According to GGA-PBE, Ni [Fm-3m] (remark: doubtful) has a net moment of 0.60 μB/atom. In experiments on Ni (Fm-3m), the saturation moment per atom is 0.6 μB (bulk). According to r²SCAN, ullmannite-type PdSbTe has a volume of 24.1 Å³/atom. In experiments on PdSbTe (P213), the volume is 23.27 Å³/atom (diffraction). At the GGA-PBEsol level, the (11-20) surface of FeCoNi [P3m1] (6.1 Å film) shows a surface energy of 2.68 J/m2. At the PW91 level, magnesium on the aluminum site in ordered Ga0.5Al0.5N [No. 156] (1 in 9) (remark: doubtful: the moment doesn't fit the electron count, so bands are partly filled on this k-mesh) shows a net spin moment of the cell of 0.569 μB and a largest spin moment on one atom of 0.023 μB. According to GGA-PBEsol, zinc-blende BeSe [F-43m] has a calculated widest gap near the Fermi level of 2.472 eV and a calculated gap between filled and empty levels of 2.472 eV. As measured, BeSe (F-43m) has a band gap of 4.2 eV. At the GGA-PBEsol level, double perovskite LiBa2ReO6 [Fm-3m] shows a calculated smallest direct gap of 2.005 eV. At the GGA-PBE level, a neutral carbon-on-silicon antisite defect (site 1 of 3) in SiC (silicon carbide) [No. 44] (30-atom cell) shows a mean outward shift of the defect site's first shell of neighbours of -0.165 Å and a largest shift of a host atom of 0.426 Å. At the r²SCAN level, oxygen on the nitrogen site in AlC2Mo3N2 [No. 164] (12.5% O) shows a density of states within about 0.4 eV of the Fermi level of 0.239 states/eV per atom. According to PET-OMAD-S (machine-learned potential), As3Ga2In2N [No. 42] has an energy of formation of -0.16 eV/atom. According to HSE03, the ordered Si0.5Ge0.5 (100) surface [No. 51] (9.9 Å film, hydrogen-capped) has a calculated smallest direct gap of 1.601 eV. According to PET-OMat-S (machine-learned potential), a neutral gallium-on-arsenic antisite defect in zinc-blende gallium arsenide [No. 216] (32-atom cell, As-rich) has a defect formation energy of 2.53 eV. According to GGA-PBEsol, the CdO5Se2 (001) surface [No. 15] (7.8 Å film) has an ionization energy of 6.60 eV. According to MACE-MPA-0 (machine-learned potential), TaN [P-62m] has a volume of 11.2 Å³/atom. Experiment gives it a volume of 11.34 Å³/atom (diffraction). According to PBE+D3(BJ), a sheet of beta-PbO [Pbcm] (1 layer) has an ionization energy of 4.73 eV. According to GGA-PBEsol, lithium on the lead site (site 1 of 2) in Pb4Se5Sn [No. 12] (1 in 12) has a substitution energy of -0.57 eV. At the GGA-PBE level, GeIrNiSi [No. 31] shows a volume of 14.3 Å³/atom. According to revPBE, NiPtZn2 [No. 47] has a density of states within about 0.2 eV of the Fermi level of 0.255 states/eV per atom. At the r²SCAN+D4 level, a (001)-oriented film of AgCl (silver chloride) (about 11 Å thick, with Au for the outermost Ag) shows a density of states within about 0.2 eV of the Fermi level of 0.105 states/eV per atom. At the GGA-PBEsol level, the SiYb (001) surface [No. 63] (9.6 Å film) shows a surface energy of 1.04 J/m2. At the PET-OMAD-S (machine-learned potential) level, Ag5Cl3I2 [Immm] shows a volume of 22.9 Å³/atom. At the GGA-PBE level, the B2ScTa (100) surface [No. 31] (6.3 Å film) shows a work function of 3.23 eV. At the LDA level, silver on the cadmium site in Be3CdO4 [No. 6] (1 in 4) shows a net spin moment of the cell of 1 μB and a largest spin moment on one atom of 0.299 μB. At the PET-OMat-S (machine-learned potential) level, Mg3MnNi2 [Fd-3m] shows an energy of formation of -0.15 eV/atom. At the GGA-PBEsol level, N2NbTi [No. 187] shows an elastic Debye temperature of 795.8 K. At the revPBE level, CoMn3Ni2Pt2 [No. 12] (remark: doubtful: it includes the strain energy of another functional's geometry) shows an energy of mixing from Co2PtNi and Mn2PtNi in the Cmmm structure of 29.46 meV/atom. At the GGA-PBE level, the L12 FeNi3 (111) surface [No. 221] (6.0 Å film) (remark: doubtful) shows a spin polarisation near the Fermi level of -51.58 %. According to GGA-PBE, the (11-20) surface of Ti4SiPd [P-6m2] (9.0 Å film) has a mean distance to the nearest neighbour of 2.558 Å, a distance between the film's outermost nuclei of 7.034 Å and a shortest distance between two atoms of 2.505 Å. According to GGA-PBE, BaSrNiWO6 [F-43m] (remark: doubtful: the cell and its end members may not have kept one structure) has an energy of mixing from Ba2NiWO6 and Sr2NiWO6 in the Fm-3m structure of 7.979 meV/atom. At the LDA level, the AlNO4 (100) surface [No. 4] (11.6 Å film) shows a calculated band gap of 1.78 eV. According to GGA-PBEsol, Ti2SiGe3 [P2/c] has a density of states within about 0.4 eV of the Fermi level of 0.368 states/eV per atom. At the GFN1-xTB (tight binding) level, ordered Sn0.375Si0.125Ge0.5 [No. 215] shows a shear modulus (Hill average) of 23.70 GPa, a Young's modulus (Hill average) of 63.75 GPa and an energy of mixing from SiGe and SnGe in the F-43m structure of -22.74 meV/atom. At the WC level, BaSrSi4 [I-4m2] (remark: doubtful: it includes the strain energy of another functional's geometry) shows an energy of formation of -0.48 eV/atom.